DFT results

Calculations on trigonal Ti2Nb3VN6 (titanium niobium vanadium nitride) (P3m1) with PET-OMat-S (machine-learned potential) yield a volume per atom of 10.2 Å³ per atom.

Calculations on cubic Ta-Mn-Al compound TaMn2Al (Fm-3m) with WC yield a net magnetic moment μ of 0.50 μB per atom.

With SevenNet-l3i5 (machine-learned potential), we obtain for rhombohedral Mo1 Re3 S4 Te4 (R3m) (-3% (0001) biaxial strain) a strain energy per atom of 9.415 meV atom⁻¹ and a direction-averaged in-plane stress σ_ip (positive for tension) of -2.387 GPa.

With PBEsol, we obtain for Zn3HgSe4 (Pm) (-1.5% biaxial strain in the (010) plane) a hole effective mass (harmonic mean over directions) of 0.153 m_e, a strain energy per atom of 3.552 meV atom⁻¹ and a direction-averaged in-plane stress σ_ip (positive for tension) of -1.497 GPa.

Calculations on tetragonal Al2 As2 Ga1 Sb1 (I-4m2) (at 6 GPa) with SevenNet-l3i5 (machine-learned potential) yield a volume per atom of 23.9 Å³ per atom.

With r2SCAN, we obtain for trigonal Co-Ag-Ni compound CoAgNi (P3m1) ([0001] axis strained uniaxially by -0.75%) (remark: doubtful) a calculated E_gap of 0.00 eV.

With PBE+D3(BJ), we obtain for 1T-HfS2 (P-3m1) (+3% biaxial strain in the (0001) plane, other dimensions held) a strain energy per atom of 19.28 meV atom⁻¹ and a direction-averaged in-plane stress σ_ip (positive for tension) of 4.629 GPa.

With EAM (force field), we obtain for orthorhombic Ta-W compound TaW6 (Fmmm) a bulk modulus K of 290 GPa.

With CHGNet 0.3.0 (machine-learned potential), we obtain for orthorhombic Ge3 Si5 (Amm2) (ε_biax = +4.5% in the (001) plane, all other strains zero) a strain energy per atom of 29.27 meV atom⁻¹ and a direction-averaged in-plane stress σ_ip (positive for tension) of 4.952 GPa.

With PBE, we obtain for a free-standing 2D crystal of antimony(III) telluride an ionisation energy of 4.80 eV.

With PBE, we obtain for NbTaC2 (P4/mmm) a ρ of 11.02 g/cm³, an average nearest-neighbor distance of 2.237 Å, a cell length a of 3.168 Å, a unit-cell parameter c of 4.474 Å and an average Nb-site bond length (6 nearest neighbors) of 2.239 Å.

Calculations on rhombohedral Ta-Mo compound TaMo (R-3m) (ε_biax = +4.5% in the (0001) plane, all other strains zero) with PBEsol yield a DOS within ~0.2 eV of E_F of 0.867 states/eV per atom, a strain energy per atom of 95.62 meV atom⁻¹ and a direction-averaged in-plane stress σ_ip (positive for tension) of 19.13 GPa.

With MACE-MPA-0+D3(BJ) (machine-learned potential), we obtain for GaAl3N4 (Pm) (-1% biaxial strain in the (010) plane) a volume per atom of 10.5 Å³ per atom.

With PBE+D3(BJ), we obtain for demicheleite-(Br) (bismuth sulfobromide) ([001] axis strained uniaxially by -2.4%) an electron effective mass m* of 0.38 m_e.

Calculations on fcc iridium (Fm-3m) with vdW-DF-cx yield a volume per atom of 14.2 Å³ per atom. As measured, Ir (Fm-3m) has a volume of 14.15 Å³/atom (diffraction).

Calculations on Sr2Ag5Zn5 (P6mm) (+1% biaxial strain in the (0001) plane) with PBE yield a direction-averaged in-plane stress σ_ip (positive for tension) of 0.956 GPa.